crystal & space group & theory & result & experiment \\
\hline
EuSe2 & I4/mcm & B3LYP & lattice constant a 6.528 Å; cell parameter along the c axis 8.047 Å & a = 6.396, c = 7.859 Å (tetragonal, single crystal, 273 K, single-crystal X-ray diffraction) \\
Sr(NO3)2 & Pa-3 & r2SCANh & lattice constant a 7.758 Å & a = 7.826 Å (cubic) \\
Ag$_2$Nb(S$_2$)(P$_2$S$_6$) & Pnma & DFT (PBE) & lattice constant a 12.518 Å; unit-cell parameter b 26.868 Å; cell parameter along the c axis 6.895 Å & a = 12.219, b = 26.372, c = 6.752 Å (diffraction, on the paper's own axes) \\
antimony pentoxide (Sb$_2$O$_5$) & C2/c & vdW-DF-cx & lattice constant a 12.743 Å; unit-cell parameter b 4.836 Å; cell parameter along the c axis 5.467 Å; β 103.77 ° & a = 12.65, b = 4.78, c = 5.42 Å (powder, X-ray diffraction, on the paper's own axes) \\